Computed values

Compound & Space group & System & lab value & Method & Calculated band gap [eV] \\
\hline
orthorhombic Hf$_{2}$O$_{6}$PbSr & Pmm2 & - & - & PBEsol & 3.42 \\
tetragonal BaO$_{3}$Ti & - & - & band gap = 3.4 eV (bulk) & GW (G0W0 from PBE) & 3.30 \\
tetragonal F$_{2}$I$_{2}$PbSn & P4mm & - & - & HSE06@PBE & 2.44 \\
B$_{2}$NP & - & free-standing 2D crystal, uniaxial strain of +1.6% parallel to the shortest primitive vector, no Poisson relaxation & - & HSE06 & 2.88 \\
orthorhombic MgO$_{4}$Sn$_{3}$ & Amm2 & (001) plane strained biaxially by -0.8% & - & LAK & 1.21 \\
orthorhombic Al$_{2}$GaP$_{3}$ & Imm2 & - & - & HSE06@PBE & 2.33 \\
trigonal Al$_{2}$GaSb$_{3}$ & P3m1 & at p = 1 GPa & - & GW (G0W0 from PBE) & 1.10 \\
spinel CdGa$_{2}$O$_{4}$ & - & - & band gap = 3.5 eV (powder, diffuse reflectance) & HSE06@PBE & 3.27 \\
zincblende HgSe & - & (111)-plane biaxial strain: +2.4%, cell clamped out of plane & unstrained HgSe (F-43m): band gap = 0.0 eV (zero-gap material) & r²SCAN & 0.00 \\
galena (PbS) & Fm$\bar{3}$m & - & band gap = 0.41 eV (bulk) & PBEsol0 & 1.45 \\
orthorhombic MoO$_{9}$W$_{2}$ & Cmmm & (001) plane strained biaxially by -1% & - & HSE06@PBE & 1.86 \\
orthorhombic NbSe$_{8}$W$_{3}$ & Pmm2 & under uniaxial strain of -3% in the [100] direction & - & optB88-vdW & 0.00 \\
tetragonal HfMgO$_{3}$ & P4mm & - & - & HSE06 & 3.57 \\
rhombohedral BeS$_{2}$Zn & R3m & (0001) plane strained biaxially by +3% & - & PBE+U & 3.09 \\
Cd3P2 & Ia-3 & - & Cd3P2 (P42/nmc): band gap = 0.5 eV & HSE06 & 0.75 \\
rhombohedral BiCuTe$_{2}$ & R$\bar{3}$m & at p = 3 GPa & - & PBEsol & 0.00 \\